Simulation summary

rhombohedral Rh3Co4 (11-20) in R-3m, 6.5 Å slab
functional: DFT (r2SCAN)
magnetic moment: 1.51 Bohr magnetons per atom

monoclinic Ge3Si in Cm
functional: DFT-PBEsol
computed largest Eg near the Fermi energy: 0.359 eV
computed occupied-unoccupied gap: 0.359 eV

tetragonal NbRh in P4/mmm, Pt at the Rh position, substitution level 1/16
functional: DFT (r2SCAN)
substitution energy: -0.64 eV

tetragonal Tl5Te2Br in I4/mcm, Cl at the Br position, substitution level 1/4
functional: DFT (r2SCAN)
substitution energy: -0.11 eV

TaSe2 (tantalum diselenide), Nb at the Ta position in a sheet, substitution level 1/12
functional: DFT (r2SCAN)
WF: 5.57 eV

orthorhombic LaTa2N4 in Cmcm
functional: DFT-PBEsol
density of electronic states g(E) within roughly 0.4 eV on either side of the Fermi level: 0.174 states/eV per atom

tetragonal TaNb2W3 (110) in P4/mmm, 4.5 Å slab
functional: HISS+SOC
WF: 4.66 eV

cubic Ba2Ir3O9 in I23, Rb at the Ba position, substitution level 1/4
functional: DFT-PBEsol
density of electronic states g(E) within roughly 0.4 eV on either side of the Fermi level: 0.549 states/eV per atom

tetragonal Ag2Cu3 (100) in P4/mmm, 4.2 Å slab
functional: hybrid DFT (HSE06)
WF: 4.16 eV

tetragonal CuIn3As2Te2 in P-4m2, Mn at the Cu position, substitution level 1/4
functional: DFT (r2SCAN)
unit-cell parameter a: 4.422 Å
c-axis lattice parameter: 12.32 Å
average bond length at the dopant site (4 nearest neighbors): 2.721 Å
change in average atomic volume: 2.140 %

tetragonal LiAgSc2Se4 in I-4
functional: DFT-PBEsol
elastic stiffness constant C33: 50.30 GPa
elastic stiffness constant C44: 10.01 GPa
highest Gamma-point phonon wavenumber of the calculated cell: 313.7 cm⁻¹
νH: 0.415
longitudinal wave velocity of the polycrystalline aggregate: 3.511 km/s
polycrystalline transverse sound velocity: 1.339 km/s

rhombohedral MgYAu4Al2 in R-3m, neutral Au vacancy defect (14-fold site), simulation box of 32 atoms
functional: SCAN+rVV10
density of electronic states g(E) within roughly 0.4 eV on either side of the Fermi level: 0.365 states/eV per atom

AgBiW2O8 in C2/m
functional: mBEEF
computed largest Eg near the Fermi energy: 2.660 eV
computed occupied-unoccupied gap: 2.660 eV

cubic Au4Sn3 in I-43d, Bi at the Sn position, substitution level 1/12
functional: hybrid DFT (HSE06)
density of electronic states g(E) within roughly 0.4 eV on either side of the Fermi level: 0.318 states/eV per atom

tetragonal BaMgBiF in P4/nmm
functional: DD-r2SCANH
computed largest Eg near the Fermi energy: 2.053 eV
computed occupied-unoccupied gap: 2.053 eV
experiment: band gap 0.9 eV (LaOAgS-type (1111) tetragonal, powder, diffuse reflectance)

triclinic Ti4Ir2Ru in P-1
functional: DFT-PBEsol
remark: doubtful: the average over energy may be far from the value at the Fermi level itself, and can even change the other way
density of electronic states g(E) within roughly 0.4 eV on either side of the Fermi level: 0.656 states/eV per atom

cubic LuF3 (lutetium fluoride) in Pm-3m, neutral interstitial F, simulation box of 32 atoms
functional: DFT (r2SCAN)
maximum atomic displacement in the host lattice: 0.930 Å

trigonal Pt5Se8Te2 in P3m1, neutral Pt vacancy defect (site 1 of 5), supercell size: 45 atoms, reference: pure elements
functional: DFT (r2SCAN)
remark: doubtful: it includes the strain energy of another functional's geometry
energy of formation: 2.84 eV

monoclinic In6PSb5 in C2/m
functional: DFT (r2SCAN)
E_f: -0.04 eV atom⁻¹

rhombohedral FeCo2Ni2 (11-20) in R3m, 4.9 Å slab
functional: DFT (r2SCAN)
magnetic moment: 1.69 Bohr magnetons per atom

tetragonal ZrTiCu in P4/nmm
functional: hybrid DFT (HSE06)
density of electronic states g(E) within roughly 0.4 eV on either side of the Fermi level: 0.566 states/eV per atom
Hill-averaged shear modulus GH: 48.58 GPa
VRH-averaged elastic modulus E: 128.0 GPa
elastic stiffness constant C11: 154.8 GPa
elastic stiffness constant C12: 107.2 GPa
elastic stiffness constant C13: 77.26 GPa

cubic LiSr2RuO6 in Fm-3m, neutral Sr vacancy defect, simulation box of 40 atoms
functional: rMGGAC
density of electronic states g(E) within roughly 0.4 eV on either side of the Fermi level: 0.403 states/eV per atom

tetragonal TaRh in P4/nmm, Mo at the Ta position, substitution level 1/16
functional: DFT (r2SCAN)
density of electronic states g(E) within roughly 0.4 eV on either side of the Fermi level: 0.806 states/eV per atom

tetragonal ZrTiN2 in I4_1/amd, neutral N vacancy defect, simulation box of 32 atoms
functional: r2SCAN+SOC
density of electronic states g(E) within roughly 0.4 eV on either side of the Fermi level: 0.417 states/eV per atom